First-principles data

CaBeO2 (space group No. 152) was studied in r2SCAN+rVV10, where its E_f equals -3.1 eV per atom. Within DFT (r2SCAN), Li5O2F (space group No. 44) is found to have an E_f of -2.2 eV per atom. Within rev-vdW-DF2, K2CuIrCl6 (space group No. 148) is found to have an E_f of -1.2 eV per atom. chalcopyrite CuBSe2 was studied in r2SCAN+rVV10, where its E_f equals -0.2 eV per atom. Within DFT (r2SCAN), TaReO6 (space group R3) is found to have an E_f of -2.3 eV per atom. K2NaLu3O6 (space group C2/m) was studied in DFT (r2SCAN), where its E_f equals -3.0 eV per atom. Ba3W2O9 (space group No. 194) was studied in DFT (r2SCAN), where its E_f equals -2.9 eV per atom. Within DFT (PBE), La2Os (space group No. 139) is found to have an E_f of 0.1 eV per atom. CaPb(OH)4 (space group No. 10) was studied in r2SCAN+rVV10, where its E_f equals -1.6 eV per atom. CaCu5-type ThNi5 was studied in DFT (r2SCAN), where its E_f equals -0.4 eV per atom. When ThNi5 (P6/mmm) is measured, the formation enthalpy is -209 kJ/mol (give or take 0.02, by direct synthesis calorimetry). ThOS (space group No. 129) was studied in DFT (r2SCAN), where its E_f equals -3.4 eV per atom. LaAg2 (space group No. 74) was studied in r2SCAN+rVV10, where its E_f equals -0.3 eV per atom.